First-principles data

* Pb2ZnS3 (space group P-3m1): HSE06 calculated min. direct gap 1.049 eV
* Al3AsBi2 (space group No. 156): PET-OMat-S (machine-learned potential) mean atomic volume 30 Å3/atom
* ZrVN2 (space group No. 123): MACE-MPA-0 (machine-learned potential) bulk modulus B_0 230 GPa
* ReSeTe (space group No. 164): r2SCAN+rVV10 (remark: doubtful: it includes the strain energy of another functional's geometry) formation energy per atom 0.0 eV per atom
* CaSrZr2O6 (space group Amm2): rigid-ion Morse (force field) mean atomic volume 14 Å3/atom
* In3GaSe4 (space group No. 156), under biaxial strain of +1% in the (10-10) plane: PBE+D3(BJ) mean atomic volume 28 Å3/atom
* Ca6Sb3Br2Cl (space group No. 157): LAK (remark: doubtful: it includes the strain energy of another functional's geometry) formation energy per atom -1.6 eV per atom
* cubic perovskite BaNbO3 (space group No. 221): SevenNet-l3i5 (machine-learned potential) longitudinal acoustic velocity (polycrystalline average) 6.473 km/s, transverse elastic wave velocity in the polycrystal 3.465 km/s, Debye characteristic temperature from elastic data 474.2 K
* InAlP2 (space group P3m1): GW (G₀W₀@PBE) calculated min. direct gap 2.356 eV [experiment: In0.5Al0.5P (zincblende random alloy, F-43m): smallest direct gap = 2.6 eV (film, low-temperature optical absorption)]
* HfTi2N3 (space group No. 164): MACE-MPA-0 (machine-learned potential) mean atomic volume 10 Å3/atom
* ZrSi2CGe2 (space group P3m1): r²SCAN (remark: doubtful: it includes the strain energy of another functional's geometry) formation energy per atom 0.2 eV per atom
* Sr2TiSnO6 (space group No. 225): LAK (remark: doubtful) hole conductivity effective mass (directional harmonic mean) 1.147 m_e
* rhombohedral Sb2Se3: LDA formation energy per atom -0.2 eV per atom [experiment: Sb2Se3 (Pnma): formation enthalpy = -128 kJ/mol, or -0.265 eV per atom (at 298.15 K, by direct synthesis calorimetry)]
* RuCoSi4 (space group No. 123), under an applied pressure of 8 GPa: r²SCAN near-Fermi-level density of states (DOS, window half-width ≈ 0.2 eV) 0.335 states/eV per atom
* BaSrPb2O6 (space group P4/mmm): MACE-MPA-0 (machine-learned potential) elastic stiffness c44 38.47 GPa, Hill-averaged Poisson ratio 0.287, longitudinal acoustic velocity (polycrystalline average) 4.810 km/s, transverse elastic wave velocity in the polycrystal 2.628 km/s, Debye characteristic temperature from elastic data 345.6 K
* Mn2PAs (space group No. 26): LAK total magnetic moment per atom 1.2 Bohr magnetons per atom